Calculated properties

| Compound | Space group | Case | Theory | Remark | Result | measured |
|---|---|---|---|---|---|---|
| rhombohedral FeMn₂O₆Ta | R3, rhombohedral | (10-14) slab | DFT (r2SCAN) | may be polar | surface formation energy 1.07 J m-2 | - |
| orthorhombic O₅Sc₂Sr₂ | Ima2, orthorhombic | - | hybrid DFT (HSE06) | - | calculated Eg 4.71 eV | - |
| Ruddlesden–Popper O₇Sr₃V₂ | - | - | hybrid DFT (HSE06) | - | calculated Eg^dir 2.49 eV; volumetric mass density 5.30 g/cm^3; E_hull (compound itself excluded from the hull) 7 meV/atom | - |
| hexagonal Co₂GeSc₆ | P-62m, hexagonal | - | DFT (r2SCAN) | - | bulk elastic modulus 79 GPa | - |
| tetragonal Au₄Cu₃Pd | P4/mmm, tetragonal | (102) slab | DFT (r2SCAN) | - | surface formation energy 1.31 J m-2 | - |
| orthorhombic B₄Mg | Pnma, orthorhombic | - | DFT (r2SCAN) | - | average volume per atom 8.9 A^3/atom | volume = 9.04 Å³/atom (diffraction) |
| tetragonal ordered Sr₀.₅Ca₀.₅ClF | P4/nmm, tetragonal | - | the RPA on formation and cohesion (on r2SCAN's orbitals) | - | cohesive energy in the random-phase approximation 4.67 eV/atom; E_f (RPA) -3.53 eV/atom | - |
| hexagonal PZr | P6₃/mmc, hexagonal | (10-10) slab | DFT (r2SCAN) | - | surface formation energy 1.37 J m-2 | - |
| Fe3Co | P4/mmm | (210) surface | DFT (r2SCAN) | - | workfunction 4.21 eV | - |
| FePd4 | I4/m | (001) surface | DFT (r2SCAN) | - | surface formation energy 1.75 J m-2 | - |
| tetragonal NaTaO3 | P4/mbm | - | DFT (r2SCAN) | - | heat of formation -2.90 eV/atom | NaTaO3 (orthorhombic perovskite, Pnma): formation enthalpy = -2.856 eV/atom (powder, 298 K, oxide melt solution calorimetry with thermochemical cycle) |
| monoclinic Pb₂Se₄Si | P2₁/c, monoclinic | - | r2SCAN+rVV10 | - | volumetric mass density 6.34 g/cm^3; E_hull (compound itself excluded from the hull) -16 meV/atom; atomisation energy per atom 3.73 eV/atom | - |